| Formula | Space group | Case | Functional | Remark | Result | experimental value |
|---|---|---|---|---|---|---|
| W3GaC2 | P6_3/mmc | - | HSEsol | - | calculated band gap 0.00 eV | - |
| Mg3SSe2 | Immm | - | WC | - | formation energy -1.41 eV/atom | - |
| Ba3Mg3In2Ga | P-62m | - | PBEsol | - | density of states within about 0.2 eV of the Fermi level 0.850 states/eV per atom | - |
| body-centered cubic Ta | - | -0.5% biaxial strain in the (111) plane | LAK | - | calculated band gap 0.00 eV | unstrained Ta (Im-3m): band gap 0 eV (a metal, no gap) |
| SrRhIrGe2 | I-4m2 | +1.5% biaxial strain in the (110) plane | r2SCAN | - | lattice constant a 4.216 Å; lattice constant c 11.01 Å; density 8.967 g/cm³; mean distance to the nearest neighbour 2.629 Å; shortest distance from Sr to its first shell of neighbours 3.300 Å; longest distance from Sr to its first shell of neighbours 3.466 Å | - |
| Ru5InAl4 | P4/mmm | - | r2SCAN | - | formation energy -0.55 eV/atom | - |
| PrAgAl3 | I4mm | +1.5% biaxial strain in the (100) plane | BEEF-vdW | - | net magnetic moment 0.47 μB/atom | - |
| Ir2NiSi2 | P3m1 | - | PET-OMat-S (machine-learned potential) | without LO-TO splitting | highest zone-center phonon frequency 389 cm-1 | - |
| Tl2SnF2Cl4 | C2/m | +1% biaxial strain in the (001) plane | r2SCAN+rVV10 | - | longest distance from Tl to its first shell of neighbours 2.906 Å; strain normal to the (001) plane -1.116 % | - |
| Ti10TaNb | C2/m | - | HSE06 | - | volume 17.4 Å³/atom | - |
| rhombohedral BiAlO3 | R3c | +1% biaxial strain in the (10-10) plane | evGW0@PBEsol | doubtful: the step to a band edge, which was taken from another method's bands, may not hold here | calculated band gap 3.98 eV | - |
| layered hexagonal MgMoN2 | - | +1% uniaxial strain along [11-20] | GLLB-SC | - | mean electron effective mass 0.57 m_e | - |